Calculated properties

compound & symmetry & system & experiment & functional & remark & result \\
\hline
PdSe2 & Pa-3 & (001) surface, 6.3 Å film & - & GGA-PBE & - & DOS near EF (about ±0.2 eV) 0.247 states/eV per atom \\
TiAgGe & - & (10-10) thin film, thickness: approx. 12 Å, indexing: ordered cell, substitution: Pd for outermost Ag & - & GGA-PBEsol & - & DOS near EF (about ±0.2 eV) 0.801 states/eV per atom; spin polarization near EF 6.37 %; maximum site-projected spin moment 0.657 μ_B \\
InN & F-43m & (110) surface, 3.5 Å film & InN (P63mc): electron affinity 5.8 eV & BLYP & - & CBM depth below vacuum 4.01 eV \\
AuAg & R-3m & (10-10) surface, 4.2 Å film & - & WC & doubtful: it includes the strain energy of another functional's geometry & specific surface energy 1.08 J/m^2 \\
aluminum diboride & - & (10-11) thin film, thickness ~12 Å, Mg replacing the outermost Al atoms & - & GGA-PBE & - & workfunction 3.93 eV \\
SnF2 & P41212 & (001) surface, 10.6 Å film & - & HSE06@PBE & - & CBM depth below vacuum 2.09 eV \\
SnPbSSe & P3m1 & substitutional Cl impurity at the Se site (ClSe), 1 of 9 replaced & - & rev-vdW-DF2 & - & length of lattice vector a 4.106 angstrom; lattice parameter c 7.618 angstrom; average bond length at the dopant site (3 nearest neighbors) 3.014 angstrom; relative variation of the volume per atom -0.634 % \\
rhombohedral chromium(III) selenide & R-3 & - & a = 6.25, c = 17.28 Å (diffraction) & GGA-PBE & - & length of lattice vector a 6.349 angstrom; lattice parameter c 17.63 angstrom \\
AlIn2P3(100) slab & I-4m2 & 4.1 Å thick film & - & HSE06@PBE & - & calculated bandgap energy 2.45 eV \\
rutile VO2 & P42/mnm & (100) surface, 9.2 Å film & - & GGA-PBE & - & mean distance to the closest neighbouring atom 1.840 angstrom; film thickness measured between the outermost atomic centers 8.836 angstrom; minimum nearest-neighbour distance 1.754 angstrom \\
ordered AlSe0.75S0.25 & P3m1 & substitutional Cd impurity at the Al site (CdAl) (site 3 of 4), 1 of 16 replaced & - & PBE+D3 & - & calculated maximum gap around the Fermi energy 0.812 eV; calculated gap between the highest occupied and lowest unoccupied levels 0.000 eV \\
B20 NiSi & P213 & (001) surface, 4.5 Å film & NiSi (Pnma): work function 4.84 eV (approximate value) & r²SCAN & - & workfunction 4.73 eV \\
hafnium germanate & Cmmm & neutral O vacancy (VO) (next to 1 Ge and 2 Hf), 24-site supercell & - & HSE06@PBE & - & calculated maximum gap around the Fermi energy 2.962 eV; calculated gap between the highest occupied and lowest unoccupied levels 2.962 eV \\
HfZr4N5 & I4/m & Cl substituting for N (next to 2 Hf and 4 Zr), 1 in 20 & - & PW91 & - & DOS near EF (about ±0.4 eV) 0.348 states/eV per atom \\
WHf3Se8 & Pmm2 & - & - & optB88-vdW & - & DOS near EF (about ±0.4 eV) 0.406 states/eV per atom \\
ordered Sn0.25Ge0.75 & P3m1 & substitutional Sb impurity at the Ge site (SbGe) (next to 1 Ge and 3 Sn), 1 of 27 replaced & - & GGA-PBEsol & - & length of lattice vector a 4.184 angstrom; lattice parameter c 6.888 angstrom; average bond length at the dopant site (4 nearest neighbors) 2.752 angstrom; relative variation of the volume per atom 1.673 % \\